GFN1-xTB (tight binding) gives wurtzite BP [P63mc] (+1.6% biaxial strain in the (11-20) plane) (remark: doubtful) an electron effective mass m* of 0.55 m0. As measured, unstrained BP (zincblende, F-43m) has an electron mass of 0.67 m_e (300 K).

r2SCAN+rVV10 gives rock-salt calcium sulfide (uniaxial strain ε = +1% along [001]) (remark: doubtful) an electron effective mass m* of 0.42 m0.

r2SCAN predicts that B2NP [P3m1, #156] ((0001)-plane biaxial strain: +1.5%, cell clamped out of plane) (remark: doubtful) has an electron effective mass m* of 0.47 m0.

PBEsol gives N2Sr2Zn [I4/mmm, #139] (in the unit cell of Ca2ZnN2) (remark: doubtful) an electron effective mass m* of 0.79 m0.

PBEsol+D3 predicts that ordered Ga0.5In0.5P [P3m1, #156] has an electron effective mass m* of 0.09 m0. In experiments on Ga0.5In0.5P (alloy, F-43m), the electron mass is 0.092 m_e (film, optically detected cyclotron resonance).

WC gives K3P [Fm-3m] an electron effective mass m* of 0.16 m0.

WC predicts that CaMg2Sb2 [P-3m1, #164] (under biaxial strain of -0.5% in the (0001) plane) has an electron effective mass m* of 0.30 m0.

mBJ predicts that AsB2Sb [R3m, #160] (uniaxial strain ε = +1.5% along [0001]) has an electron effective mass m* of 0.32 m0.